{"formula": "Pt2Si", "sg": "I4/mmm", "xc": "LDA", "volume [Å³ per atom]": 15.1, "lab value": "volume = 15.49 Å³/atom (diffraction)"}
{"formula": "LaZn3", "sg": "Pm-3m, No. 221", "xc": "r2SCAN", "volume [Å³ per atom]": 21.9}
{"formula": "BaSr3O4", "sg": "Pm-3m, No. 221", "xc": "LDA", "volume [Å³ per atom]": 17.4}
{"formula": "beta-brass (CuZn)", "sg": "Pm-3m, No. 221", "xc": "PBEsol", "volume [Å³ per atom]": 12.3, "lab value": "volume = 12.77 Å³/atom (diffraction)"}
{"formula": "rock-salt HfC", "sg": "Fm-3m, No. 225", "case": "at 4 GPa", "xc": "PET-MAD-S 1.6 (machine-learned potential)", "volume [Å³ per atom]": 12.3}
{"formula": "wulfenite (PbMoO4)", "xc": "LDA", "volume [Å³ per atom]": 14.1, "lab value": "volume = 14.88 Å³/atom (diffraction)"}
{"formula": "CuAl", "sg": "P6_3/mmc, No. 194", "xc": "LDA", "volume [Å³ per atom]": 12.9, "lab value": "CuAl (C2/m): volume = 14.03 Å³/atom (diffraction)"}
{"formula": "Cs2GeH6", "sg": "Fm-3m, No. 225", "xc": "PET-MAD-S 1.6+D3(BJ) (machine-learned potential)", "volume [Å³ per atom]": 17.5}
{"formula": "CsAu3Se2", "sg": "P-3m1", "xc": "r2SCAN", "volume [Å³ per atom]": 31.5, "lab value": "volume = 29.64 Å³/atom (diffraction)"}
{"formula": "Al3AsSb2", "sg": "P3m1, No. 156", "case": "uniaxial strain ∥ [0001]: +1.5%", "xc": "LAK", "volume [Å³ per atom]": 28.6}
{"formula": "Pd", "xc": "PBE", "volume [Å³ per atom]": 15.3, "lab value": "volume = 14.71 Å³/atom (diffraction)"}
{"formula": "CdZnSe2", "sg": "P-4m2, No. 115", "case": "uniaxial strain ∥ [001]: -3%", "xc": "Stillinger-Weber (force field)", "volume [Å³ per atom]": 24.8}
{"formula": "antiperovskite Sc3InB", "sg": "Pm-3m, No. 221", "xc": "LDA", "volume [Å³ per atom]": 19.2, "lab value": "volume = 18.96 Å³/atom (diffraction)"}
{"formula": "WTiC2", "sg": "P-4m2", "xc": "MACE-MPA-0 (machine-learned potential)", "volume [Å³ per atom]": 12.7}
{"formula": "HfZr2C2N", "sg": "P3m1, No. 156", "xc": "PBEsol", "volume [Å³ per atom]": 12.3}
{"formula": "CsCl-type MgRh", "sg": "Pm-3m", "xc": "optB88-vdW", "volume [Å³ per atom]": 15.3, "lab value": "volume = 14.88 Å³/atom (diffraction)"}
{"formula": "hcp Re", "sg": "P6_3/mmc, No. 194", "case": "at 8 GPa", "xc": "EAM (force field)", "volume [Å³ per atom]": 14.4, "lab value": "Re (P63/mmc) at ambient pressure: volume = 14.71 Å³/atom (diffraction)"}
{"formula": "Y2C", "sg": "R-3m, No. 166", "case": "uniaxial strain ∥ [0001]: -1.5%", "xc": "PBE", "volume [Å³ per atom]": 22.8, "lab value": "unstrained Y2C (R-3m): volume = 22.71 Å³/atom (diffraction)"}
{"formula": "AlGa3P4", "sg": "P-43m, No. 215", "xc": "GFN1-xTB (tight binding)", "volume [Å³ per atom]": 22.2}
{"formula": "AlTaCN", "sg": "P3m1", "xc": "r2SCAN", "volume [Å³ per atom]": 12.5}
{"formula": "Ba2N", "sg": "R-3m", "case": "+3% biaxial strain in the (0001) plane", "xc": "PBEsol", "volume [Å³ per atom]": 35.0, "lab value": "unstrained Ba2N (R-3m): volume = 35.03 Å³/atom (293 K, diffraction)"}
{"formula": "Ti2Ga", "sg": "P6_3/mmc, No. 194", "xc": "PET-OMat-S (machine-learned potential)", "volume [Å³ per atom]": 16.2, "lab value": "volume = 16.15 Å³/atom (diffraction)"}
{"formula": "AlAs", "case": "uniaxial strain ∥ [001]: -0.5%", "xc": "PBE+D3(BJ)", "volume [Å³ per atom]": 22.8, "lab value": "unstrained AlAs (F-43m): volume = 22.67 Å³/atom (diffraction)"}
{"formula": "MoIr", "sg": "P-3m1, No. 164", "xc": "SevenNet-0 (machine-learned potential)", "volume [Å³ per atom]": 15.3, "lab value": "MoIr (Pmma): volume = 14.64 Å³/atom (diffraction)"}